crystal  space group  observed  method  remark  result
monoclinic B5 Ba1 K1 O9  No. 14  -  LAK  -  a-axis lattice constant 6.708 Å; length of lattice vector b 14.520 Å; c-axis lattice parameter 8.445 Å; crystallographic angle β 104.54 °
scheelite CaWO4  -  a = 5.243, c = 11.376 Å (scheelite, single crystal, single-crystal X-ray diffraction)  rVV10  -  a-axis lattice constant 5.278 Å; c-axis lattice parameter 11.414 Å
rock-salt SrTe  No. 225  a = 6.66 Å (cF8)  r2SCAN  -  a-axis lattice constant 6.706 Å
rhombohedral Rb1 Se2 Tb1  No. 166  a = 4.22, c = 23.631 Å (153 K, diffraction)  r2SCAN+D3  -  a-axis lattice constant 4.208 Å; c-axis lattice parameter 23.687 Å
orthorhombic In2 Te3  No. 44  -  AM05  -  a-axis lattice constant 4.395 Å; length of lattice vector b 13.203 Å; c-axis lattice parameter 6.274 Å
cubic Sr  No. 225  a = 6.087 Å (fcc, 298 K)  PBE0  -  a-axis lattice constant 6.063 Å
monoclinic B6 Ba2 H4 O13  No. 4  -  SCAN  -  a-axis lattice constant 6.823 Å; length of lattice vector b 8.700 Å; c-axis lattice parameter 8.454 Å; crystallographic angle β 100.62 °
trigonal Ba3 Bi2 O9 Te1  No. 165  a = 6.183, c = 14.864 Å (diffraction)  r2SCAN  -  a-axis lattice constant 6.211 Å; c-axis lattice parameter 14.811 Å
orthorhombic Cs1 Cu2 I3  No. 63  a = 10.505, b = 13.147, c = 6.072 Å (diffraction, on the paper's own axes)  r2SCANh  -  a-axis lattice constant 10.181 Å; length of lattice vector b 13.427 Å; c-axis lattice parameter 6.295 Å
orthorhombic GeS  No. 62  a = 10.47, b = 3.64, c = 4.3 Å (295 K, on the paper's own axes)  PBEsol  -  a-axis lattice constant 10.292 Å; length of lattice vector b 3.662 Å; c-axis lattice parameter 4.154 Å
monoclinic O5 Sb2  No. 15  a = 12.65, b = 4.78, c = 5.42 Å (powder, X-ray diffraction, on the paper's own axes)  PBE  -  a-axis lattice constant 12.879 Å; length of lattice vector b 4.902 Å; c-axis lattice parameter 5.521 Å; crystallographic angle β 103.54 °
orthorhombic Ag2 O2 Pd1  No. 71  a = 3.008, b = 4.555, c = 9.898 Å (diffraction, on the paper's own axes)  optB86b-vdW  -  a-axis lattice constant 3.005 Å; length of lattice vector b 4.553 Å; c-axis lattice parameter 9.968 Å
wurtzite MgTe  No. 186  a = 4.53, c = 7.35 Å (wurtzite)  HSEsol  -  a-axis lattice constant 4.555 Å; c-axis lattice parameter 7.372 Å
α-SnO  -  a = 3.803, c = 4.838 Å (black, litharge type)  LAK  -  a-axis lattice constant 3.851 Å; c-axis lattice parameter 5.571 Å
NaCl-type ThS  -  a = 5.683 Å (NaCl type, single crystal, X-ray diffraction)  RPBE  -  a-axis lattice constant 5.747 Å
cubic La1 Ru4 Sb12  No. 204  a = 9.274 Å (filled skutterudite, Sb flux grown)  B3LYP  -  a-axis lattice constant 9.446 Å
chalcopyrite CuAlTe2  -  a = 5.967, c = 11.8 Å  PBE0  -  a-axis lattice constant 6.071 Å; c-axis lattice parameter 11.992 Å
K2PdSe10  Pbam  -  B3LYP  it relaxed far from the starting structure  a-axis lattice constant 9.291 Å; length of lattice vector b 17.539 Å; c-axis lattice parameter 11.437 Å
hexagonal Lu5 Sn3  No. 193  -  r2SCAN+D4  -  a-axis lattice constant 8.697 Å; c-axis lattice parameter 6.335 Å
gamma-tungsten oxide (W18O49)  -  a = 18.329, b = 3.784, c = 14.037 Å (polycrystal, powder X-ray diffraction, on the paper's own axes)  vdW-DF-cx  -  a-axis lattice constant 14.074 Å; length of lattice vector b 3.796 Å; c-axis lattice parameter 17.741 Å; crystallographic angle β 110.58 °
Mn2O3  Pbca  a = 9.408, b = 9.449, c = 9.374 Å (2 K, neutron powder diffraction, on the paper's own axes)  PBE  -  a-axis lattice constant 9.457 Å; length of lattice vector b 9.505 Å; c-axis lattice parameter 9.436 Å
skutterudite RhAs3  -  a = 8.443 Å  LAK  -  a-axis lattice constant 8.631 Å
hexagonal Al1 Sc2  No. 194  a = 4.888, c = 6.166 Å (Ni2In type, powder, X-ray diffraction)  HSE06  -  a-axis lattice constant 4.893 Å; c-axis lattice parameter 6.175 Å
Ba2HgS5  Pnma  a = 12.19, b = 8.677, c = 8.371 Å (293 K, diffraction, on the paper's own axes)  r2SCAN+D3  -  a-axis lattice constant 12.200 Å; length of lattice vector b 8.624 Å; c-axis lattice parameter 8.343 Å